Calculated properties

When Cr3Si-type trimolybdenum silicide is calculated with SOGGA, the density of states N(E) averaged over approximately EF ± 0.4 eV is 0.480 states/eV per atom.
We ran PET-OMat-S (machine-learned potential) on a neutral Al vacancy (site 2 of 4) in InAl4P4As (space group Imm2) (30-atom cell, from the pure elements) and found that its formation energy E_f is 4.05 eV.
When the point defect Ag_i (q = 0) in tetragonal Y4Ag (space group I4/m, No. 87) (25-atom host supercell) is calculated with DFT-r2SCAN, the density of states N(E) averaged over approximately EF ± 0.4 eV is 1.249 states/eV per atom.
We ran optB86b-vdW on orthorhombic Ce2U2B3C5 (space group Pmm2, No. 25) and found that its density of states N(E) averaged over approximately EF ± 0.4 eV is 0.922 states/eV per atom.
When the point defect V_Ca (q = 0) in tetragonal CaRuIrSi2 (space group I-4m2, No. 119) (25-atom host supercell) is calculated with r2SCAN-L, the density of states N(E) averaged over approximately EF ± 0.4 eV is 0.402 states/eV per atom.
When the (001) face of tetragonal CdSn4Te5 (space group I4/mmm, No. 139) (t_film = 15.5 Å) is calculated with DFT-PBEsol, the surface formation energy is 0.24 J/m².
We ran DFT-HSE06 on the (001) face of cubic manganese hexafluorotitanate (space group Fm-3m, No. 225) (t_film = 4.0 Å) and found that its total magnetic moment per atom is 0.62 μB/atom.
When triclinic BiTeO4 (space group P1, No. 1) is calculated with DFT-HSE06, the calculated widest band gap in the vicinity of the Fermi level is 3.854 eV and the calculated E_LUMO − E_HOMO is 3.854 eV.
When the point defect H_i (q = 0) in tetragonal TiNb2Cu (space group P4mm, No. 99) (32-atom host supercell) is calculated with DFT-PBEsol, the density of states N(E) averaged over approximately EF ± 0.4 eV is 0.966 states/eV per atom.
We ran SOGGA on the point defect In_Zn (4-fold site) in orthorhombic Ba2Au4AgZn3 (space group C222, No. 21) (1 of 9 replaced) and found that its density of states N(E) averaged over approximately EF ± 0.4 eV is 0.434 states/eV per atom.
When a neutral Sc interstitial in Sc2Sn3Bi (space group I41/amd) (24-atom cell, from the pure elements) is calculated with MACE-MPA-0 (machine-learned potential), the formation energy E_f is 1.87 eV.
We ran DFT-PBEsol on the point defect Ru_Fe (site 1 of 3) in rhombohedral FeGa (space group R-3m, No. 166) (1 of 13 replaced) and found that its density of states N(E) averaged over approximately EF ± 0.4 eV is 0.762 states/eV per atom, its spin polarization near EF is -34.69 % and its largest on-site spin moment is 2.137 μ_B.
When the (100) face of monoclinic Cr2MnZnF8 (space group C2/m, No. 12) (t_film = 3.4 Å) is calculated with DFT-PBEsol (remark: not the ground state), the work function φ is 4.68 eV.
We ran DFT-r2SCAN on the (100) surface of Ca2GeP2 (space group Cmc21) (3.8 Å film) and found that its surface formation energy is 0.66 J/m².
We ran DFT-HSE06 on the (11-20) surface of Mg4Ag3Ge (space group R-3m) (7.0 Å film) (remark: doubtful) and found that its density of states N(E) averaged over approximately EF ± 0.2 eV is 0.229 states/eV per atom.
We ran DFT-PBEsol on the (11-20) face of trigonal Al4AsSb3 (space group P3m1, No. 156) (t_film = 8.5 Å) and found that its surface formation energy is 0.54 J/m².
We ran DFT-r2SCAN on Rh2Cu2Zn3 (space group R-3m) and found that its E_f is -0.25 eV atom⁻¹.
We ran DFT-HSE06 on In3P2As (space group P63mc) and found that its calculated direct band gap is 1.082 eV.
When the point defect Ca_La (q = 0) in tetragonal BaCa2LaNi (space group P4/mmm, No. 123) (30-atom host supercell) is calculated with r2SCAN+SOC, the density of states N(E) averaged over approximately EF ± 0.4 eV is 0.896 states/eV per atom.
When the (100) face of orthorhombic Ni2InTe (space group Pbcm, No. 57) (t_film = 7.9 Å) is calculated with HSE12 (remark: doubtful: it includes the strain energy of another functional's geometry), the surface formation energy is 1.28 J/m².
We ran DFT-HSE06 on a neutral Ag vacancy (next to 3 Ag, 1 S and 2 Te) in Ag2TeS (space group Pc) (32-atom cell, from the pure elements) (remark: doubtful: it includes the strain energy of another functional's geometry) and found that its formation energy E_f is 0.74 eV.
We ran HISS on K3OBr (space group P4/mbm) and found that its calculated E_gap is 2.77 eV.
When delafossite ScCuO2 (space group R-3m, No. 166) is calculated with DFT-HSE06, the calculated widest band gap in the vicinity of the Fermi level is 3.607 eV and the calculated E_LUMO − E_HOMO is 3.607 eV. In the lab, it shows an optical gap of 3.88 eV (3-layer polytype, powder, UV-vis absorption spectra).
When Ca5Zn4Ge (space group P4/mmm) is calculated with r2SCAN+SOC, the density of states N(E) averaged over approximately EF ± 0.2 eV is 0.598 states/eV per atom.
We ran DFT-PBEsol on the point defect Mo_Cr in hexagonal La2CrAl3 (space group P63/mmc, No. 194) (1 of 6 replaced) and found that its substitutional energy is -0.27 eV.
We ran SOGGA on monoclinic Pd4Pt4Si (space group Cm, No. 8) and found that its E_f is -0.24 eV atom⁻¹.
We ran PET-OMat-S (machine-learned potential) on Fe3RuP4 (space group C2) and found that its V/N is 12.2 Å^3/atom.
When trigonal HfTa3Mn8 (space group P3m1, No. 156) is calculated with AM05 (remark: doubtful: the result may owe much to the strain of another method's geometry), the spin polarization near EF is 21.34 % and the largest on-site spin moment is 1.307 μ_B.
We ran DFT-r2SCAN on the (110) surface of KBaSb (space group F-43m) (17.3 Å film) and found that its ionisation energy is 3.11 eV.
When the point defect Rh_i (q = 0) in half-Heusler HfRhAs (24-atom supercell, referenced to the pure elements) is calculated with PET-OMat-S (machine-learned potential), the formation energy E_f is 1.27 eV.
We ran DFT-PBEsol on a (100) film of LaIrGeN (about 10 Å thick (on the ordered crystal's own axes), with Co for the outermost Ir) and found that its total magnetic moment per atom is 0.07 μB/atom.
We ran DFT-r2SCAN on the point defect Bi_Te (site 1 of 2) in monoclinic Ag2In2SeTe3 (space group C2, No. 5) (1 of 12 replaced) and found that its length of lattice vector a is 13.97 Å, its b is 6.459 Å, its cell length c is 6.425 Å, its mean distance between the dopant and its 4 nearest neighbours is 2.894 Å and its change in cell volume per atom is 0.298 %.